Relaxed structures from a DFT study of Ni on C's site in Si2CN4 (Aea2)

They can include metastable forms and reference structures, such as a clean host or a free molecule. Learned potentials proposed many of the starting structures, and made any amorphous part.

A periodic cell (C11N48NiSi24), relaxed in DD-RSH-CAM with forces of up to 0.13 eV/Å left:
84
Lattice="10.9346 0 0 5.4673 -6.963 -7.2743 5.4673 6.963 -7.2743" pbc="T T T"
C 16.402 -0.001 -14.363
Ni 10.935 -0.001 -13.8
N 19.285 -1.242 -11.97
N 13.52 1.241 -11.974
N 13.866 -1.118 -11.873
C 19.107 -0.064 -11.938
C 13.697 0.063 -11.94
N 18.936 1.117 -11.874
Si 13.161 -4.158 -9.701
Si 7.674 -4.127 -9.678
Si 10.433 -2.831 -9.725
Si 15.851 -2.791 -9.706
Si 11.438 2.829 -9.726
Si 16.951 2.792 -9.705
Si 14.194 4.129 -9.679
Si 8.711 4.16 -9.7
N 10.773 -1.182 -9.558
C 10.935 -0.001 -9.572
N 11.097 1.181 -9.558
N 16.101 -1.148 -9.468
C 16.402 0.001 -9.488
N 16.702 1.15 -9.46
N 11.66 -3.765 -8.94
N 17.131 -3.639 -8.938
N 8.94 -3.202 -8.947
N 14.38 -3.226 -8.928
N 7.488 3.231 -8.93
N 12.93 3.203 -8.948
N 15.672 3.643 -8.937
N 10.211 3.762 -8.942
Si 11.488 -4.16 -7.274
Si 6.035 -3.86 -7.256
Si 8.82 -2.763 -7.29
Si 14.167 -2.814 -7.274
Si 7.703 2.815 -7.277
Si 13.049 2.763 -7.292
Si 15.835 3.859 -7.255
Si 10.38 4.158 -7.276
N 11.095 -5.785 -7.066
N 13.629 -1.236 -7.094
N 8.562 -1.116 -7.123
C 13.482 -0.058 -7.131
C 8.389 0.058 -7.133
N 13.307 1.116 -7.132
N 8.242 1.236 -7.106
N 10.774 5.783 -7.07
N 5.663 -5.437 -6.786
N 5.273 5.435 -6.782
N 13.005 -3.838 -6.516
N 7.54 -3.57 -6.497
N 10.286 -3.194 -6.507
N 15.701 -2.975 -6.514
N 6.17 2.972 -6.514
N 11.582 3.193 -6.507
N 14.329 3.569 -6.498
N 8.864 3.836 -6.515
Si 7.677 -4.075 -4.862
Si 14.193 4.075 -4.864
Si 13.145 -4.202 -4.844
Si 4.904 -2.77 -4.817
Si 10.429 -2.817 -4.834
Si 6.03 2.771 -4.817
Si 11.441 2.818 -4.835
Si 8.724 4.201 -4.844
N 10.8 -1.184 -4.603
C 10.935 0.001 -4.622
N 11.069 1.186 -4.599
N 5.185 -1.152 -4.463
C 5.468 0.001 -4.489
N 5.752 1.154 -4.454
N 11.642 -3.791 -4.093
N 6.165 -3.712 -4.107
N 3.418 -3.235 -4.083
N 8.914 -3.169 -4.078
N 7.515 3.234 -4.084
N 12.956 3.169 -4.078
N 4.769 3.714 -4.107
N 10.228 3.793 -4.094
N 2.902 -1.157 -2.233
C 2.694 0.016 -2.204
C 8.24 -0.014 -2.204
N 8.038 1.16 -2.236
N 8.444 -1.188 -2.132
N 2.484 1.189 -2.134

A periodic cell (C11N48NiSi24), relaxed in DD-RSH-CAM with forces of up to 0.14 eV/Å left:
84
Lattice="10.9346 0 0 5.4673 -6.963 -7.2743 5.4673 6.963 -7.2743" pbc="T T T"
C 16.402 0 -14.345
Ni 10.939 0 -13.24
N 19.524 -1.138 -12.013
C 13.626 -0.012 -11.958
C 19.178 0.011 -11.957
N 13.278 1.136 -12.019
N 13.895 -1.168 -11.885
N 18.909 1.167 -11.887
Si 13.162 -4.17 -9.689
Si 7.668 -4.11 -9.692
Si 10.434 -2.835 -9.705
Si 15.861 -2.804 -9.704
Si 11.436 2.835 -9.705
Si 16.943 2.805 -9.703
Si 14.202 4.111 -9.692
Si 8.708 4.171 -9.69
N 10.769 -1.182 -9.525
N 16.109 -1.152 -9.507
C 10.935 0 -9.53
C 16.402 0 -9.521
N 11.1 1.181 -9.523
N 16.694 1.153 -9.502
N 11.657 -3.771 -8.933
N 17.129 -3.658 -8.935
N 8.935 -3.209 -8.946
N 14.376 -3.215 -8.933
N 7.494 3.216 -8.934
N 12.935 3.21 -8.947
N 15.676 3.659 -8.936
N 10.212 3.771 -8.935
Si 11.482 -4.152 -7.267
Si 5.954 -3.991 -7.263
Si 8.757 -2.817 -7.283
Si 14.178 -2.784 -7.279
Si 7.69 2.785 -7.28
Si 13.112 2.818 -7.284
Si 15.916 3.991 -7.264
Si 10.388 4.152 -7.269
N 8.444 -1.18 -7.075
N 13.689 -1.182 -7.114
C 8.306 0.001 -7.117
C 13.563 -0.001 -7.116
N 8.18 1.182 -7.12
N 13.424 1.181 -7.08
N 11.142 -5.79 -7.044
N 16.151 -5.451 -6.951
N 5.721 5.449 -6.95
N 10.726 5.791 -7.047
N 12.988 -3.773 -6.513
N 7.498 -3.703 -6.526
N 10.247 -3.215 -6.513
N 15.702 -2.976 -6.507
N 6.167 2.974 -6.508
N 11.622 3.215 -6.513
N 14.371 3.703 -6.527
N 8.882 3.773 -6.515
Si 7.628 -4.125 -4.873
Si 14.242 4.125 -4.874
Si 13.125 -4.137 -4.846
Si 4.905 -2.767 -4.82
Si 10.394 -2.822 -4.846
Si 6.03 2.768 -4.82
Si 11.475 2.823 -4.846
Si 8.743 4.135 -4.847
N 10.715 -1.173 -4.632
C 10.935 0 -4.649
N 11.154 1.174 -4.63
N 5.232 -1.163 -4.454
C 5.468 0.001 -4.484
N 5.703 1.165 -4.449
N 11.628 -3.757 -4.09
N 6.136 -3.74 -4.096
N 3.415 -3.207 -4.078
N 8.892 -3.245 -4.092
N 7.52 3.207 -4.077
N 12.978 3.245 -4.092
N 4.798 3.741 -4.097
N 10.241 3.758 -4.091
N 8.458 -1.198 -2.185
N 2.921 -1.144 -2.226
C 2.695 0.025 -2.222
C 8.24 -0.024 -2.222
N 8.015 1.146 -2.229
N 2.475 1.199 -2.187

A periodic cell (C11N48NiSi24, charge -4), relaxed in DD-RSH-CAM:
84
Lattice="10.9346 0 0 5.4673 -6.963 -7.2743 5.4673 6.963 -7.2743" pbc="T T T"
C 16.398 0.001 -14.472
Ni 11.435 -0.649 -13.793
N 12.37 -1.722 -12.547
N 19.179 -1.211 -12.022
N 14.732 -0.804 -12.007
C 18.995 -0.039 -12.005
C 14.147 0.24 -11.945
N 18.78 1.132 -11.936
N 13.62 1.302 -11.816
Si 13.102 -4.135 -9.754
Si 7.598 -4.175 -9.723
Si 15.83 -2.855 -9.731
Si 10.338 -2.829 -9.709
Si 11.437 2.795 -9.743
Si 16.878 2.803 -9.711
Si 8.689 4.103 -9.744
Si 14.162 4.168 -9.713
C 10.889 -0.02 -9.47
C 16.366 -0.032 -9.481
N 11.117 1.149 -9.481
N 16.564 1.147 -9.532
N 10.651 -1.184 -9.387
N 16.176 -1.201 -9.378
N 17.054 -3.796 -8.969
N 11.592 -3.741 -8.961
N 8.844 -3.235 -8.956
N 7.455 3.179 -8.974
N 12.926 3.205 -8.97
N 10.19 3.705 -8.985
N 15.65 3.743 -8.988
N 14.327 -3.218 -8.944
Si 5.922 -4.351 -7.273
Si 11.415 -4.134 -7.307
Si 14.191 -2.856 -7.285
Si 8.662 -2.814 -7.295
Si 13.097 2.812 -7.297
Si 7.628 2.85 -7.271
Si 10.362 4.14 -7.329
Si 15.892 4.246 -7.298
N 10.824 5.784 -7.284
N 11.048 -5.776 -7.09
N 8.392 -1.153 -7.102
N 13.781 -1.204 -7.08
C 8.245 0.034 -7.132
C 13.589 -0.029 -7.116
N 13.365 1.143 -7.129
N 8.136 1.217 -7.145
N 5.682 -5.899 -7.004
N 6.087 3.065 -6.585
N 14.325 3.723 -6.558
N 8.872 3.855 -6.582
N 12.911 -3.769 -6.535
N 7.448 -3.712 -6.535
N 10.188 -3.188 -6.539
N 15.667 -3.215 -6.54
N 11.589 3.213 -6.546
Si 6.205 3.749 -4.971
Si 8.503 4.569 -4.969
Si 13.062 -4.179 -4.876
Si 7.626 -4.104 -4.894
Si 4.894 -2.845 -4.873
Si 10.351 -2.788 -4.871
Si 11.37 2.895 -4.859
Si 14.151 4.109 -4.904
N 10.758 -1.155 -4.681
C 10.906 0.033 -4.699
N 11.068 1.208 -4.689
N 5.18 -1.314 -4.456
C 5.404 -0.09 -4.446
N 5.615 1.053 -4.385
N 6.123 -3.836 -4.122
N 11.56 -3.765 -4.116
N 3.375 -3.307 -4.114
N 8.831 -3.093 -4.126
N 12.925 3.183 -4.123
N 7.585 3.269 -4.077
N 10.185 3.828 -4.119
N 4.704 3.859 -4.1
N 2.86 -1.217 -2.25
C 2.702 -0.033 -2.294
N 2.544 1.146 -2.308
N 8.382 -1.161 -2.155
C 8.166 0.015 -2.184
N 7.946 1.181 -2.161

A periodic cell (C11N48NiSi24, charge -4, net moment 2 μB), relaxed in DD-RSH-CAM:
84
Lattice="10.9346 0 0 5.4673 -6.963 -7.2743 5.4673 6.963 -7.2743" pbc="T T T"
C 16.4 0.001 -14.48
Ni 11.437 -0.603 -13.771
N 12.407 -1.709 -12.499
N 19.19 -1.218 -12.034
N 14.765 -0.792 -12.017
C 18.999 -0.046 -12.014
C 14.173 0.248 -11.958
N 18.782 1.124 -11.944
N 13.632 1.305 -11.837
Si 13.107 -4.146 -9.758
Si 7.602 -4.175 -9.72
Si 15.833 -2.857 -9.725
Si 10.343 -2.832 -9.713
Si 11.432 2.793 -9.747
Si 16.875 2.796 -9.716
Si 8.684 4.1 -9.745
Si 14.157 4.162 -9.719
C 10.886 -0.022 -9.478
C 16.372 -0.038 -9.481
N 11.115 1.147 -9.49
N 16.572 1.14 -9.534
N 10.647 -1.185 -9.395
N 16.181 -1.206 -9.373
N 17.063 -3.791 -8.965
N 11.597 -3.744 -8.964
N 8.848 -3.233 -8.961
N 7.449 3.178 -8.975
N 12.92 3.201 -8.975
N 10.183 3.7 -8.986
N 15.635 3.715 -8.994
N 14.33 -3.223 -8.945
Si 5.921 -4.313 -7.264
Si 11.419 -4.137 -7.309
Si 14.186 -2.857 -7.287
Si 8.672 -2.804 -7.301
Si 13.075 2.798 -7.303
Si 7.629 2.859 -7.27
Si 10.358 4.143 -7.332
Si 15.862 4.227 -7.305
N 10.828 5.784 -7.297
N 11.046 -5.776 -7.093
N 13.754 -1.214 -7.087
N 8.404 -1.142 -7.115
C 8.255 0.045 -7.139
C 13.559 -0.041 -7.127
N 13.331 1.13 -7.144
N 8.143 1.227 -7.147
N 5.631 -5.85 -6.994
N 6.093 3.077 -6.582
N 14.312 3.681 -6.555
N 8.871 3.863 -6.578
N 12.915 -3.778 -6.538
N 7.456 -3.692 -6.538
N 10.195 -3.184 -6.542
N 15.666 -3.184 -6.538
N 11.575 3.21 -6.543
Si 6.222 3.758 -4.972
Si 13.063 -4.186 -4.881
Si 7.627 -4.101 -4.899
Si 4.891 -2.837 -4.868
Si 10.354 -2.791 -4.87
Si 11.373 2.892 -4.854
Si 14.154 4.098 -4.909
Si 8.533 4.566 -4.948
N 10.76 -1.157 -4.677
C 10.905 0.031 -4.694
N 11.065 1.207 -4.683
N 5.174 -1.31 -4.439
C 5.392 -0.085 -4.414
N 5.599 1.057 -4.341
N 6.122 -3.836 -4.126
N 11.563 -3.771 -4.12
N 3.372 -3.309 -4.115
N 8.829 -3.089 -4.133
N 7.596 3.244 -4.084
N 12.929 3.182 -4.118
N 10.19 3.829 -4.115
N 4.712 3.864 -4.107
C 2.698 -0.035 -2.292
N 2.537 1.143 -2.302
N 2.855 -1.219 -2.247
C 8.17 0.008 -2.175
N 7.956 1.174 -2.153
N 8.38 -1.17 -2.147

A periodic cell (C11N48NiSi24, net moment 4 μB), relaxed in DD-RSH-CAM with forces of up to 0.14 eV/Å left:
84
Lattice="10.9346 0 0 5.4673 -6.963 -7.2743 5.4673 6.963 -7.2743" pbc="T T T"
C 16.381 0.017 -14.351
Ni 10.599 -0.198 -13.091
N 19.737 -1.041 -12.145
C 19.201 0.049 -11.998
N 13.854 -1.16 -11.875
C 13.67 0.019 -11.908
N 13.448 1.191 -11.899
N 18.814 1.155 -11.875
Si 13.155 -4.164 -9.69
Si 7.677 -4.111 -9.701
Si 10.424 -2.828 -9.705
Si 15.876 -2.836 -9.685
Si 11.437 2.845 -9.707
Si 16.93 2.795 -9.712
Si 14.192 4.128 -9.692
Si 8.699 4.161 -9.691
N 10.759 -1.172 -9.541
N 16.212 -1.196 -9.475
C 10.925 0.01 -9.537
C 16.433 -0.027 -9.524
N 16.667 1.139 -9.542
N 11.083 1.191 -9.535
N 15.66 3.638 -8.952
N 11.649 -3.76 -8.936
N 17.116 -3.755 -8.929
N 8.923 -3.193 -8.942
N 14.371 -3.21 -8.935
N 7.483 3.204 -8.939
N 12.933 3.213 -8.943
N 10.207 3.776 -8.935
Si 11.461 -4.136 -7.27
Si 8.741 -2.812 -7.275
Si 14.183 -2.801 -7.278
Si 7.697 2.791 -7.279
Si 13.105 2.808 -7.284
Si 15.914 3.977 -7.286
Si 10.38 4.164 -7.27
Si 5.959 -4.095 -7.237
N 11.101 -5.77 -7.051
N 8.404 -1.179 -7.062
N 13.717 -1.194 -7.089
C 8.297 0.006 -7.112
C 13.574 -0.012 -7.113
N 8.207 1.191 -7.125
N 13.412 1.166 -7.1
N 5.652 5.485 -7.062
N 10.731 5.803 -7.052
N 5.339 -5.577 -6.805
N 12.974 -3.78 -6.517
N 7.506 -3.729 -6.521
N 10.244 -3.182 -6.513
N 15.695 -3.055 -6.512
N 6.171 2.972 -6.507
N 11.619 3.23 -6.515
N 14.37 3.681 -6.525
N 8.879 3.789 -6.509
Si 7.65 -4.119 -4.861
Si 14.262 4.145 -4.892
Si 13.099 -4.112 -4.85
Si 4.904 -2.794 -4.833
Si 10.385 -2.781 -4.847
Si 6.032 2.753 -4.821
Si 11.478 2.858 -4.846
Si 8.731 4.158 -4.839
N 10.719 -1.133 -4.636
C 10.969 0.034 -4.641
N 11.225 1.2 -4.612
N 5.175 -1.165 -4.517
C 5.449 -0.009 -4.507
N 5.718 1.148 -4.434
N 6.149 -3.73 -4.094
N 11.614 -3.733 -4.094
N 3.414 -3.239 -4.077
N 8.882 -3.18 -4.097
N 7.519 3.203 -4.079
N 12.97 3.34 -4.087
N 4.803 3.746 -4.104
N 10.233 3.767 -4.085
N 2.893 -1.158 -2.253
C 2.718 0.021 -2.276
N 2.561 1.205 -2.282
N 8.449 -1.187 -2.151
C 8.241 -0.012 -2.194
N 8.025 1.16 -2.199

A periodic cell (C11N48NiSi24, net moment 2 μB), relaxed in DD-RSH-CAM:
84
Lattice="10.9346 0 0 5.4673 -6.963 -7.2743 5.4673 6.963 -7.2743" pbc="T T T"
C 16.384 0.013 -14.349
Ni 10.54 -0.169 -13.169
N 19.729 -1.046 -12.158
C 19.193 0.042 -11.998
N 13.856 -1.164 -11.877
C 13.667 0.014 -11.912
N 18.804 1.147 -11.873
N 13.447 1.187 -11.904
Si 13.159 -4.164 -9.685
Si 7.679 -4.111 -9.697
Si 10.43 -2.827 -9.705
Si 15.876 -2.83 -9.689
Si 11.436 2.842 -9.71
Si 16.931 2.797 -9.711
Si 14.194 4.126 -9.69
Si 8.701 4.159 -9.691
N 10.76 -1.173 -9.535
N 16.206 -1.19 -9.476
C 10.926 0.009 -9.534
C 16.431 -0.023 -9.523
N 16.668 1.142 -9.54
N 11.083 1.191 -9.529
N 11.654 -3.758 -8.933
N 17.119 -3.741 -8.93
N 8.929 -3.194 -8.943
N 14.377 -3.21 -8.93
N 7.486 3.2 -8.937
N 12.932 3.212 -8.948
N 15.661 3.638 -8.948
N 10.209 3.774 -8.936
Si 11.468 -4.141 -7.269
Si 8.748 -2.815 -7.276
Si 14.187 -2.796 -7.274
Si 7.693 2.786 -7.276
Si 13.106 2.811 -7.288
Si 15.92 3.98 -7.284
Si 10.38 4.161 -7.27
Si 5.965 -4.083 -7.242
N 8.408 -1.183 -7.062
N 13.715 -1.19 -7.089
C 8.296 0.001 -7.109
C 13.566 -0.01 -7.111
N 8.2 1.186 -7.121
N 13.398 1.167 -7.097
N 5.677 5.479 -7.062
N 10.732 5.799 -7.05
N 11.106 -5.774 -7.049
N 5.285 -5.539 -6.805
N 12.982 -3.781 -6.513
N 7.509 -3.731 -6.525
N 10.251 -3.184 -6.513
N 15.706 -3.039 -6.513
N 6.166 2.966 -6.504
N 11.621 3.228 -6.516
N 14.376 3.679 -6.527
N 8.88 3.781 -6.508
Si 7.653 -4.125 -4.864
Si 14.26 4.142 -4.894
Si 13.099 -4.116 -4.847
Si 4.908 -2.79 -4.83
Si 10.386 -2.78 -4.846
Si 6.033 2.751 -4.816
Si 11.48 2.859 -4.846
Si 8.731 4.156 -4.84
N 10.722 -1.132 -4.638
C 10.969 0.035 -4.641
N 11.221 1.202 -4.61
N 5.187 -1.167 -4.497
C 5.453 -0.01 -4.491
N 5.714 1.149 -4.423
N 6.153 -3.733 -4.098
N 11.616 -3.73 -4.092
N 3.417 -3.242 -4.078
N 8.882 -3.18 -4.096
N 7.522 3.199 -4.076
N 12.973 3.334 -4.083
N 4.801 3.746 -4.103
N 10.234 3.768 -4.086
N 2.896 -1.159 -2.255
C 2.717 0.019 -2.277
N 2.554 1.202 -2.281
C 8.243 -0.013 -2.195
N 8.025 1.159 -2.201
N 8.453 -1.187 -2.149

A periodic cell (C11N48NiSi24, charge +1, net moment 1 μB), relaxed in DD-RSH-CAM with forces of up to 0.11 eV/Å left:
84
Lattice="10.9346 0 0 5.4673 -6.963 -7.2743 5.4673 6.963 -7.2743" pbc="T T T"
C 16.399 -0.014 -14.351
C 13.645 0.007 -11.966
N 13.435 1.181 -12.018
N 13.852 -1.164 -11.903
N 19.256 -1.226 -11.852
C 19.12 -0.042 -11.897
N 18.973 1.143 -11.897
Si 13.147 -4.163 -9.682
Si 7.629 -4.139 -9.662
Si 10.413 -2.85 -9.692
Si 15.815 -2.75 -9.715
Si 11.463 2.784 -9.691
Si 16.934 2.814 -9.687
Si 8.748 4.09 -9.689
Si 14.2 4.124 -9.675
N 10.685 -1.201 -9.454
N 16.049 -1.114 -9.481
C 10.92 -0.032 -9.493
C 16.381 0.029 -9.489
N 11.151 1.139 -9.489
N 16.71 1.168 -9.451
N 11.647 -3.778 -8.924
N 17.112 -3.577 -8.924
N 8.927 -3.308 -8.916
N 14.365 -3.214 -8.913
N 12.946 3.209 -8.929
N 7.483 3.262 -8.912
N 10.229 3.726 -8.924
N 15.676 3.682 -8.925
Si 11.481 -4.168 -7.259
Si 8.79 -2.806 -7.272
Si 14.136 -2.773 -7.264
Si 7.68 2.803 -7.259
Si 13.123 2.826 -7.261
Si 10.399 4.132 -7.257
N 5.611 -5.487 -7.246
Si 6.004 -3.776 -7.248
Si 15.885 4.064 -7.25
N 8.452 -1.171 -7.129
N 13.671 -1.177 -7.08
C 8.279 0.008 -7.139
C 13.57 0.01 -7.084
N 8.111 1.184 -7.116
N 10.719 5.777 -7.082
N 11.124 -5.802 -7.042
N 13.455 1.192 -7.041
N 5.511 5.627 -6.949
N 12.986 -3.796 -6.499
N 7.502 -3.649 -6.486
N 10.258 -3.22 -6.495
N 15.669 -2.998 -6.473
N 6.17 3.088 -6.497
N 11.626 3.204 -6.489
N 14.36 3.74 -6.499
N 8.886 3.775 -6.507
Si 13.136 -4.188 -4.836
Si 7.66 -4.125 -4.834
Si 4.919 -2.77 -4.777
Si 10.408 -2.835 -4.828
Si 6.008 2.801 -4.818
Si 11.451 2.802 -4.831
Si 14.199 4.117 -4.833
Si 8.721 4.154 -4.842
N 10.75 -1.193 -4.595
C 10.909 -0.012 -4.633
N 11.074 1.169 -4.605
C 5.469 0.004 -4.508
N 5.667 1.174 -4.52
N 5.263 -1.169 -4.43
N 6.148 -3.768 -4.087
N 11.637 -3.782 -4.079
N 3.419 -3.223 -4.071
N 8.9 -3.213 -4.071
N 12.98 3.119 -4.065
N 7.51 3.203 -4.071
N 4.768 3.74 -4.078
N 10.231 3.774 -4.086
N 2.993 -1.147 -2.258
N 8.476 -1.182 -2.154
C 2.665 -0.02 -2.204
C 8.24 -0.013 -2.196
N 8.03 1.161 -2.191
N 2.14 1.075 -1.97
Ni 0.849 -0.073 -0.707

A periodic cell (C11N48NiSi24, charge +1, net moment 3 μB), relaxed in DD-RSH-CAM with forces of up to 0.11 eV/Å left:
84
Lattice="10.9346 0 0 5.4673 -6.963 -7.2743 5.4673 6.963 -7.2743" pbc="T T T"
C 16.398 -0.013 -14.353
C 13.645 0.015 -11.973
N 13.432 1.189 -12.034
N 13.854 -1.155 -11.904
N 19.26 -1.232 -11.858
C 19.121 -0.048 -11.902
N 18.971 1.136 -11.901
Si 13.151 -4.159 -9.682
Si 7.627 -4.143 -9.658
Si 10.415 -2.854 -9.696
Si 15.816 -2.749 -9.715
Si 11.459 2.783 -9.695
Si 16.938 2.813 -9.689
Si 8.746 4.095 -9.691
Si 14.199 4.123 -9.673
N 10.695 -1.205 -9.465
N 16.05 -1.112 -9.479
C 10.923 -0.035 -9.504
C 16.387 0.029 -9.488
N 11.147 1.137 -9.499
N 16.721 1.167 -9.451
N 11.649 -3.781 -8.926
N 17.112 -3.573 -8.92
N 8.928 -3.308 -8.918
N 14.366 -3.208 -8.912
N 12.942 3.208 -8.93
N 7.481 3.268 -8.911
N 10.226 3.724 -8.925
N 15.673 3.672 -8.926
Si 11.482 -4.169 -7.26
Si 8.8 -2.799 -7.276
Si 14.13 -2.77 -7.264
Si 7.683 2.804 -7.262
Si 13.106 2.821 -7.262
Si 10.393 4.135 -7.258
N 5.664 -5.454 -7.21
Si 6.004 -3.736 -7.241
C 8.305 0.017 -7.151
Si 15.874 4.025 -7.245
N 8.482 -1.161 -7.143
N 13.644 -1.181 -7.087
C 13.545 0.005 -7.091
N 8.136 1.192 -7.126
N 10.719 5.779 -7.085
N 11.125 -5.801 -7.043
N 13.429 1.186 -7.049
N 5.498 5.58 -6.911
N 12.988 -3.803 -6.5
N 7.505 -3.618 -6.481
N 10.263 -3.217 -6.493
N 15.663 -2.967 -6.471
N 6.168 3.057 -6.498
N 11.614 3.203 -6.487
N 14.349 3.719 -6.496
N 8.881 3.782 -6.506
Si 13.138 -4.194 -4.837
Si 7.66 -4.116 -4.836
Si 4.916 -2.766 -4.774
Si 10.41 -2.835 -4.825
Si 6.011 2.795 -4.815
Si 11.449 2.803 -4.827
Si 14.196 4.108 -4.832
Si 8.719 4.162 -4.842
N 10.75 -1.192 -4.588
C 10.908 -0.011 -4.628
N 11.071 1.171 -4.598
C 5.473 0.003 -4.49
N 5.679 1.171 -4.499
N 5.261 -1.168 -4.414
N 6.146 -3.767 -4.09
N 11.639 -3.784 -4.081
N 3.418 -3.228 -4.072
N 8.9 -3.211 -4.069
N 12.976 3.12 -4.061
N 7.511 3.208 -4.07
N 4.766 3.731 -4.08
N 10.229 3.778 -4.086
N 3.01 -1.145 -2.275
C 2.668 -0.022 -2.21
C 8.246 -0.011 -2.195
N 8.042 1.164 -2.192
N 8.484 -1.18 -2.149
N 2.145 1.072 -1.983
Ni 0.789 -0.093 -0.711

A periodic cell (C11N48NiSi24, charge +1, net moment 5 μB), relaxed in DD-RSH-CAM:
84
Lattice="10.9346 0 0 5.4673 -6.963 -7.2743 5.4673 6.963 -7.2743" pbc="T T T"
C 16.395 0.018 -14.348
Ni 10.303 0.013 -13.115
N 19.684 -1.055 -12.166
C 19.141 0.034 -11.968
N 13.839 -1.163 -11.902
C 13.671 0.019 -11.919
N 13.472 1.194 -11.897
N 18.807 1.155 -11.846
Si 13.174 -4.163 -9.689
Si 7.691 -4.109 -9.697
Si 10.445 -2.823 -9.704
Si 15.885 -2.829 -9.696
Si 11.439 2.839 -9.715
Si 16.952 2.786 -9.733
Si 14.187 4.134 -9.699
Si 8.711 4.168 -9.694
N 10.779 -1.172 -9.544
N 16.224 -1.19 -9.484
C 10.934 0.01 -9.534
C 16.436 -0.022 -9.524
N 16.662 1.147 -9.533
N 11.074 1.194 -9.527
N 8.94 -3.189 -8.95
N 12.938 3.211 -8.95
N 15.678 3.638 -8.96
N 11.667 -3.762 -8.942
N 17.131 -3.74 -8.935
N 14.39 -3.211 -8.932
N 7.49 3.209 -8.937
N 10.217 3.782 -8.94
Si 6 -4.06 -7.254
Si 11.474 -4.141 -7.276
Si 8.766 -2.81 -7.282
Si 14.199 -2.809 -7.275
Si 7.73 2.779 -7.287
Si 13.071 2.78 -7.297
Si 15.86 3.81 -7.299
Si 10.391 4.173 -7.275
N 8.423 -1.18 -7.069
N 13.747 -1.202 -7.064
C 8.306 0.001 -7.11
C 13.576 -0.028 -7.11
N 13.392 1.149 -7.119
N 8.204 1.187 -7.115
N 11.105 -5.768 -7.045
N 10.761 5.801 -7.049
N 5.427 -5.586 -6.861
N 5.301 5.48 -6.897
N 12.994 -3.8 -6.52
N 7.528 -3.721 -6.524
N 10.266 -3.176 -6.518
N 15.716 -3.073 -6.513
N 6.196 3.01 -6.51
N 11.612 3.219 -6.514
N 14.36 3.642 -6.514
N 8.885 3.798 -6.52
Si 7.667 -4.126 -4.864
Si 10.387 -2.77 -4.853
Si 14.252 4.122 -4.873
Si 13.106 -4.091 -4.85
Si 4.924 -2.792 -4.835
Si 6.045 2.757 -4.81
Si 11.476 2.852 -4.843
Si 8.738 4.163 -4.846
N 10.707 -1.127 -4.626
C 10.969 0.037 -4.633
N 11.239 1.199 -4.598
N 5.213 -1.17 -4.505
C 5.459 -0.009 -4.522
N 5.699 1.156 -4.481
N 6.159 -3.743 -4.104
N 11.623 -3.718 -4.101
N 3.429 -3.231 -4.081
N 8.887 -3.172 -4.096
N 7.532 3.198 -4.081
N 12.972 3.327 -4.081
N 4.811 3.759 -4.112
N 10.236 3.769 -4.091
C 2.723 0.023 -2.27
N 2.576 1.206 -2.284
N 2.867 -1.162 -2.222
C 8.258 -0.014 -2.187
N 8.039 1.155 -2.21
N 8.48 -1.188 -2.11

A periodic cell (C11N48NiSi24, charge -4), relaxed in DD-RSH-CAM:
84
Lattice="10.9346 0 0 5.4673 -6.963 -7.2743 5.4673 6.963 -7.2743" pbc="T T T"
C 16.441 0.033 -14.338
Ni 20.828 -0.141 -13.59
Si 19.843 -2.379 -12.053
C 19.609 0.125 -12.089
N 13.93 -1.113 -11.926
C 13.704 0.062 -11.923
N 13.5 1.233 -11.862
N 19.061 1.274 -11.757
N 19.373 -0.94 -11.337
Si 11.419 2.844 -9.791
Si 13.219 -4.147 -9.688
Si 7.76 -4.002 -9.741
Si 10.503 -2.753 -9.656
Si 15.971 -2.782 -9.688
N 10.904 1.231 -9.747
Si 16.962 2.889 -9.695
Si 14.188 4.088 -9.665
Si 8.75 4.249 -9.7
C 10.893 0.051 -9.588
N 16.192 -1.112 -9.467
C 16.447 0.055 -9.501
N 16.66 1.227 -9.483
N 10.917 -1.127 -9.379
N 14.459 -3.224 -8.95
N 12.933 3.067 -9.023
N 10.26 3.822 -8.952
N 11.724 -3.735 -8.908
N 17.202 -3.697 -8.943
N 9.002 -3.141 -8.902
N 7.523 3.311 -8.924
N 15.696 3.766 -8.911
N 12.474 0.738 -7.445
Si 13.042 2.376 -7.404
Si 8.776 -2.771 -7.252
Si 14.257 -2.836 -7.279
C 13.156 -0.237 -7.295
Si 7.689 2.897 -7.266
Si 10.48 4.158 -7.279
Si 5.972 -4.265 -7.246
Si 11.531 -4.103 -7.237
N 11.112 -5.745 -7.053
N 13.808 -1.214 -7.116
C 8.28 0.067 -7.102
N 8.11 1.247 -7.118
Si 15.526 3.594 -7.137
N 10.807 5.815 -7.055
N 8.456 -1.111 -7.032
N 5.499 -5.755 -6.926
N 14.539 2.318 -6.797
N 11.707 3.209 -6.554
N 7.552 -3.707 -6.53
N 13.022 -3.747 -6.502
N 10.3 -3.132 -6.494
N 15.771 -3.038 -6.548
N 6.214 3.214 -6.478
N 8.958 3.813 -6.512
N 14.866 4.931 -6.366
Si 7.679 -4.083 -4.881
Si 4.95 -2.706 -4.892
Si 11.644 2.941 -4.86
Si 13.238 -4.168 -4.811
Si 10.448 -2.736 -4.82
Si 6.068 2.902 -4.805
Si 8.824 4.2 -4.84
N 5.3 -1.066 -4.622
N 10.736 -1.058 -4.632
C 5.546 0.098 -4.589
C 11.028 0.106 -4.627
N 11.312 1.264 -4.58
N 5.819 1.251 -4.486
N 11.687 -3.653 -4.076
N 6.188 -3.634 -4.133
N 8.931 -3.161 -4.09
N 3.458 -3.041 -4.092
N 7.607 3.252 -4.072
N 13.112 3.393 -4.122
N 10.34 3.831 -4.107
N 4.884 3.833 -4.015
N 2.683 1.293 -2.314
N 8.287 -1.224 -2.212
C 8.175 -0.037 -2.229
C 2.815 0.115 -2.242
N 8.033 1.151 -2.238
N 2.972 -1.07 -2.144
